Simulation summary

Within r2SCAN+U, RbCrO2 [P63/mmc] is found to have a mean atomic volume of 13.0 Å3/atom. Within DFT (PBE), YCuS₂ [#62] is found to have a mean atomic volume of 20.9 Å3/atom. Measurements on it find a volume of 21.06 Å³/atom (diffraction). Ca2In2S5 [P-3m1] was studied in r2SCAN+rVV10, where its mean atomic volume equals 24.9 Å3/atom. TlBiCd3Te5 [R3m] was studied in r2SCAN+rVV10, where its mean atomic volume equals 35.1 Å3/atom.